Q: What does SG4 give for a neutral vacant zirconium site (3-fold site) in Zr3InN2 in P63/mmc (relative to the pure elements, supercell of 36 atoms) (remark: doubtful: it includes the strain energy of another functional's geometry)?
A: The defect formation enthalpy ΔH_f is 3.01 eV.

Q: What does DFT-HSE06 give for the (110) surface of MgAuSb in F-43m (6.8 Å film)?
A: The work function Φ is 4.28 eV.

Q: What does HSE12 give for a strontium atom occupying an yttrium lattice site (14-fold site) in Y3ZrRh4 in P4/mmm (1 in every 12 substituted)?
A: The mean density of states in a window of roughly ±0.4 eV centred on E_F is 0.376 states/eV per atom.

Q: What does DFT (LDA) give for a tin atom occupying a phosphorus lattice site (next to 4 Al) in GaAl5N3P3 in P3m1 (1 in every 12 substituted) (remark: doubtful: it includes the strain energy of another functional's geometry)?
A: The ΔE_sub is 2.93 eV.

Task: estimate the DFT-PBEsol result for SnZrBr6 in R-3.
Answer: electron band mass 0.51 mₑ

Task: estimate the DFT-HSE06 result for a neutral vacant gallium site (site 2 of 2) in GaAl2P3 in P3m1 (supercell size: 48 atoms) (remark: doubtful: the moment doesn't fit the electron count, so bands are partly filled on this k-mesh).
Answer: theoretical largest spacing between adjacent energy levels near the Fermi level 1.164 eV, theoretical occupied-unoccupied gap 0.000 eV, total spin moment m_s of the cell 1.5 μ_B and maximum local spin moment 0.306 μ_B

Q: What does DFT-r2SCAN give for an indium atom occupying a hafnium lattice site in La2Hf3O9 in I23 (1 in every 6 substituted)?
A: The lattice constant a is 9.458 angstrom, the mean distance between the dopant and its 6 nearest neighbours is 2.139 angstrom and the volume change per atom is 1.526 %.

Task: estimate the PET-MAD-S 1.6+D3(BJ) (machine-learned potential) result for GaS in Amm2.
Answer: V/N 21.3 Å^3/atom
As measured, GaS (P63/mmc) has a volume of 21.57 Å³/atom (diffraction).